CoAu2Pd (P4/mmm, #123)
functional: DFT (PBEsol)
formation energy per atom: 0.08 eV/atom

Ag4CuNiSn2 (Pm)
functional: DFT (PBEsol)
formation energy per atom: 0.00 eV/atom

Cu2In3Si2 (C2/m)
functional: DFT (r2SCAN)
Si-site bond length averaged over the 10 nearest neighbours: 2.850 Å

Sc2Ir4SnGe (P4/nmm, #129)
functional: hybrid DFT (HSE06)
formation energy per atom: -0.87 eV/atom

Co3FeNi4 (Cm, #8)
functional: DFT (PBEsol)
mean density of states in a window of roughly ±0.2 eV centred on E_F: 1.082 states/eV per atom
DOS spin polarization near E_F: -68.57 %
largest atomic spin magnetic moment: 2.535 μB

AlO (Imm2, #44), -3% biaxial strain in the (010) plane
functional: DFT (r2SCAN)
hole conductivity effective mass (directional harmonic mean): 1.226 m0
strain energy E_s: 22.45 meV/atom
mean in-plane normal stress in the tension-positive convention: -8.298 GPa

LaVRhSn4 (Pnma, #62)
functional: DFT (PBE)
largest atomic spin magnetic moment: 2.090 μB

Ru7Ga3 (C2/m)
functional: DFT (r2SCAN)
formation energy per atom: -0.02 eV/atom

SrCdSSe (R3m, #160)
functional: MACE-MPA-0 (machine-learned potential)
V/N: 25.8 Å^3/atom

Y2Ru3Cu (R-3m, #166), +3.6% biaxial strain in the (0001) plane, other dimensions held
functional: WC
mean density of states in a window of roughly ±0.2 eV centred on E_F: 1.227 states/eV per atom

C18H16N2O4 (P-1), -3% biaxial strain in the (100) plane, other dimensions held
functional: r²SCAN+D3(BJ)
remark: doubtful
average electron effective mass: 3.13 m0

AgC4N3 (Ima2, #46), +0.8% biaxial strain in the (010) plane
functional: r²SCAN+D3(BJ)
strain energy E_s: 0.405 meV/atom
mean in-plane normal stress in the tension-positive convention: 0.590 GPa

CaAuMg3 (I4mm, #107)
functional: DFT (PBEsol)
V/N: 24.4 Å^3/atom

LiHf3O6 (Cm, #8)
functional: MACE-MPA-0 (machine-learned potential)
remark: without LO-TO splitting
highest Γ-point phonon frequency: 513 1/cm

Rb2PdO2 (Immm)
functional: DFT (PBEsol)
cell length a: 3.185 Å
b-axis length: 6.136 Å
c: 8.965 Å
volumetric mass density: 5.863 g/cm3
nearest-neighbor distance averaged over all atoms: 2.380 Å

Nb3WFe2 (P4/mmm, #123), spins alternating (110) planes
functional: DFT (r2SCAN)
magnetization M: 0.00 μB/atom

Rb2PdHg2Cl8 (C2/m, #12)
functional: DFT (r2SCAN)
V/N: 28.2 Å^3/atom
observed: volume = 27.85 Å³/atom (diffraction)

Sr4ZnCdPb4O2S12 (P-4, #81)
functional: MACE-MPA-0 (machine-learned potential)
formation energy per atom: -0.97 eV/atom

NiAu8 (I4/mmm), -2% uniaxial strain along [100]
functional: BEEF-vdW
mean density of states in a window of roughly ±0.2 eV centred on E_F: 0.359 states/eV per atom

PbSi5 (Fmm2, #42), -3% uniaxial strain along [100]
functional: AM05
mean density of states in a window of roughly ±0.4 eV centred on E_F: 0.165 states/eV per atom

LaPt2Zn3 (P6/mmm, #191)
functional: WC
remark: doubtful: it includes the strain energy of another functional's geometry
formation energy per atom: -0.70 eV/atom

Pb2SnS3 (Pmmn, #59), -0.5% biaxial strain in the (001) plane
functional: hybrid DFT (HSE06)
maximum first-shell bond length around lead: 3.328 Å
strain along the (001) plane normal: -0.051 %

ZnPbHg6Se8 (Pm, #6)
functional: GAM
remark: doubtful: it includes the strain energy of another functional's geometry
formation energy per atom: -0.10 eV/atom

ZrNbCN (Pmma), +1% biaxial strain in the (001) plane
functional: SevenNet-0 (machine-learned potential)
V/N: 12.0 Å^3/atom